When NaBeAs (No. 194) is calculated with DD-r²SCANH with spin-orbit coupling, the theoretical band gap is 2.2 eV. When ordered Ga0.5Al1.5Te3 (No. 1) is calculated with r²SCAN+rVV10, the volume is 32 Å³ per atom. When the (100) LaAuSn surface (No. 216) is calculated with r²SCAN (remark: may be polar), the surface energy is 1.1 J/m². When La2WO6 (No. 142) is calculated with r²SCAN, the shear modulus is 48 GPa and the Young's modulus is 124 GPa. We ran r²SCAN+rVV10 on KNa2Sb (No. 225) and found that its shear modulus is 16 GPa and its Young's modulus is 39 GPa. When diboron trisulfide (No. 190) is calculated with optB86b-vdW, the volume is 21 Å³ per atom. Measurements on B2S3 (P21/c) find a volume of 20.04 Å³/atom (diffraction). When NaMg2Zr5N4 (P-3m1) is calculated with r²SCAN, the net moment is 0.0 μB per atom. We ran r²SCAN+rVV10 on TlGaCl6 (No. 18) and found that its density is 3.47 g/cm³, its energy above competing phases is 31 meV/atom and its cohesive energy is 2.78 eV/atom. When Ti3C2N (P-3m1) is calculated with r²SCAN, the shear modulus is 212 GPa and the Young's modulus is 507 GPa. We ran GGA-PBEsol on In7HfV7O28(CO4) (Cm) and found that its energy of formation is -2.1 eV per atom. We ran HSE on Cu2V4O11 (No. 12) and found that its energy of formation is -2.0 eV per atom. When ordered Na0.5Li0.5AlTe2 (No. 82) is calculated with r²SCAN, the bulk modulus is 28 GPa. When the (10-11) surface of (CS2)(S12) (R-3m) is calculated with r²SCAN+rVV10, the surface energy is 0.1 J/m². When In2(CN2)3 (P321) is calculated with HSE, the theoretical band gap is 2.9 eV. When LiCuO2 (No. 63) is calculated with r²SCAN, the mean surface energy of the equilibrium shape is 0.56 J/m², the share of the equilibrium shape on its main form of face is 58 %, the flatness of the equilibrium shape is 2, the elongation of the equilibrium shape is 2.15, the sphericity of the equilibrium shape is 0.69 and the formation energy of a 5 nm particle is -1.194 eV per atom. We ran GGA-PBEsol on Ti4MoB2HSe (I4/mcm) and found that its energy of formation is -0.9 eV per atom. We ran r²SCAN on the (111) Rh3In3Bi4 surface (No. 229) (slab: large) and found that its adsorption energy of H by r2SCAN is -0.18 eV, its adsorption energy of CO by r2SCAN is -1.92 eV and its adsorption energy of H less that of CO by r2SCAN is 1.74 eV. When a neutral Zr vacancy in ZrSnO3 (R-3) is calculated with r²SCAN (remark: unsure), the change of the net moment by a vacancy is 0.00 μB. We ran r²SCAN on Ti6CN5 (No. 12) and found that its density is 5.33 g/cm³, its energy above competing phases is -6 meV/atom, its cohesive energy is 6.78 eV/atom and its states at Fermi level is 0.34 per eV per atom. When HfTi2N3 (No. 65) is calculated with r²SCAN, the bulk modulus is 279 GPa. When Al3VO6 (P2) is calculated with r²SCAN, the largest atomic moment is 1.47 μB, the magnetisation is 0.00 T and the lead of parallel spins over the best other order is -3 meV per magnetic atom. We ran r²SCANh on Mg11InSe4S8 (No. 1) (without spin polarization) and found that its volume is 24 Å³ per atom. When Rb2Mg3Mo6O16 (No. 194) is calculated with HSE, the theoretical band gap is 2.8 eV. We ran RPBE on the (101) TiCoSi surface (No. 62) and found that its adsorption energy of whole N2 in RPBE is -0.71 eV. We ran r²SCAN on rynersonite (calcium metatantalate) and found that its density is 7.41 g/cm³, its energy above competing phases is -29 meV/atom and its cohesive energy is 7.18 eV/atom. When ordered In0.5Ga0.5Ta2Te2 (No. 12) is calculated with r²SCAN, the shear modulus is 17 GPa and the Young's modulus is 42 GPa. We ran r²SCAN+rVV10 on Zr4Ni4Sn3Sb (No. 215) and found that its energy of formation is -0.8 eV per atom. When hexagonal SrNiO3 (P63/mmc) is calculated with r²SCAN+U, the density is 5.44 g/cm³. When Ca16Si3Sb2Te7 (No. 1) is calculated with r²SCAN, the density is 3.74 g/cm³, the energy above competing phases is 51 meV/atom and the cohesive energy is 3.76 eV/atom. When AlVO3 (No. 148) is calculated with r²SCAN+U, the volume is 9 Å³ per atom. We ran G0W0 with the Bethe-Salpeter equation (from r²SCAN) on orthorhombic calcium tin oxide and found that its energy of the lowest direct exciton by G0W0 and the Bethe-Salpeter equation is 4.67 eV and its theoretical binding energy of the exciton that the optical gap counts is 0.32 eV. When NaTa7Sn2C6 (No. 160) is calculated with r²SCAN, the density is 12.01 g/cm³, the energy above competing phases is 59 meV/atom, the cohesive energy is 7.37 eV/atom and the states at Fermi level is 0.37 per eV per atom.